Simulation summary

We ran PBEsol on SrPdTe (F4̄3m, no. 216) and found that its lowest ω_opt(Γ) (< 0 if imaginary) is 85.42 cm-1.
We ran r²SCAN+SOC on VNbWC3 (I4mm) (+0.5% uniaxial strain along [100]) and found that its volume is 10 A^3/atom.
We ran CAM-B3LYP on HfSeS (P3m1, no. 156) (superlattice, 1/1 stacking) and found that its computed band gap is 4.0 eV.
When ordered Mo₀.₇₅W₀.₂₅O₃ (Cm, no. 8) ((001) in-plane biaxial strain of -1.2%) is calculated with LDA+U, the computed band gap is 1.1 eV.
We ran HSEsol+SOC on ScPtPd₂ (P4/mmm, no. 123) and found that its average DOS within approximately ±0.2 eV of the Fermi level is 0.483 states/eV per atom and its Fermi-surface average of v_F is 4.770 10⁵ m/s.
We ran r2SCAN on InGa2Al3Sb6 (Pmm2) and found that its computed band gap is 0.8 eV.
When Ca2SiSe5 (Cm) is calculated with optB88-vdW, the volume is 27 A^3/atom.
We ran r2SCAN on Fr₂PI₄Br (I4mm, no. 107) and found that its directional harmonic mean hole mass ⟨1/m_h*⟩⁻¹ is 1.419 m_0, its largest normal-mode wavenumber at the simulation cell's Brillouin-zone center is 359.4 cm-1 and its formation energy referenced to the I4mm phases of Fr₂PBr₅ and Fr₂PI₅ is 2.055 meV atom⁻¹.
We ran TPSS on Au₂CdSiS₃Te (Cm, no. 8) and found that its computed band gap is 0.4 eV.
We ran PET-OMat-S (machine-learned potential) on InGaAl₄N₅As (Cm, no. 8) and found that its v_t (polycrystal) is 3.887 km/s and its θ_D from the mean sound velocity is 545.5 K.
We ran rSCAN on MgO (Fm-3m) and found that its computed band gap is 5.7 eV. As measured, it has a band gap of 8.0 eV (NaCl type).
When Ga5Sb2As3 (Cm) is calculated with PET-OMAD-S (machine-learned potential), the E_form is -0.2 eV per atom.
We ran PBEsol on KCdSbBr5Cl (P1) and found that its polycrystalline shear modulus in the Voigt-Reuss-Hill approximation is 4.86 GPa, its Young's modulus E in the Hill approximation is 12.91 GPa, its largest normal-mode wavenumber at the simulation cell's Brillouin-zone center is 207.2 cm-1, its formation energy referenced to the P312 phases of KCdSbCl₆ and KCdSbBr₆ is -0.137 meV atom⁻¹, its Poisson's ratio (Voigt–Reuss–Hill average) is 0.329 and its polycrystalline P-wave velocity is 2.237 km/s.
When TaZr₂TiN₄ (Pmm2, no. 25) is calculated with PBEsol+DMFT, the largest local d moment surviving at long times in the paramagnet is 0.113 μ_B, the max. d-shell μ_inst is 1.445 μ_B and the mass enhancement m*/m is 1.084.
We ran HSE06 on γ-trigermanium tetranitride (+2% [001] uniaxial strain) (remark: without LO-TO splitting) and found that its maximum zone-center phonon frequency (no LO-TO splitting) is 866 cm-1. As measured, unstrained Ge3N4 (Fd-3m) has a highest zone-centre phonon of 854 cm⁻¹ (polycrystal, Raman).
When CuZnSn₂O₆ (R3, no. 146) is calculated with PBEsol, the lowest ω_opt(Γ) (< 0 if imaginary) is 117.5 cm-1.
When Sc₃Sb₂S (Immm, no. 71) is calculated with HSE06, the average DOS within approximately ±0.2 eV of the Fermi level is 0.299 states/eV per atom.
When Ga2AlBSb4 (R3m) is calculated with r2SCAN, the computed band gap is 0.0 eV.
We ran r2SCAN on alpha-germanium(II) selenide and found that its computed band gap is 1.0 eV. As measured, GeSe (Pnma) has a band gap of 1.16 eV (orthorhombic).
We ran PBEsol on KCu₃SSe (P3m1, no. 156) and found that its E_form is -0.4 eV per atom.
We ran PBE0 on Li₂BaTe₂ (P3̄m1, no. 164) and found that its computed band gap is 3.4 eV.
When AlB2-type scandium diboride (P6/mmm, no. 191) is calculated with HISS, the average DOS within approximately ±0.4 eV of the Fermi level is 0.203 states/eV per atom.
When CrB-type niobium monoboride is calculated with PBEsol, the average DOS within approximately ±0.2 eV of the Fermi level is 0.244 states/eV per atom and the Fermi-surface average of v_F is 5.733 10⁵ m/s.
When Sr₃MgAg₂ (P4/mmm, no. 123) is calculated with PBEsol, the average DOS within approximately ±0.4 eV of the Fermi level is 0.773 states/eV per atom and the largest normal-mode wavenumber at the simulation cell's Brillouin-zone center is 166.7 cm-1.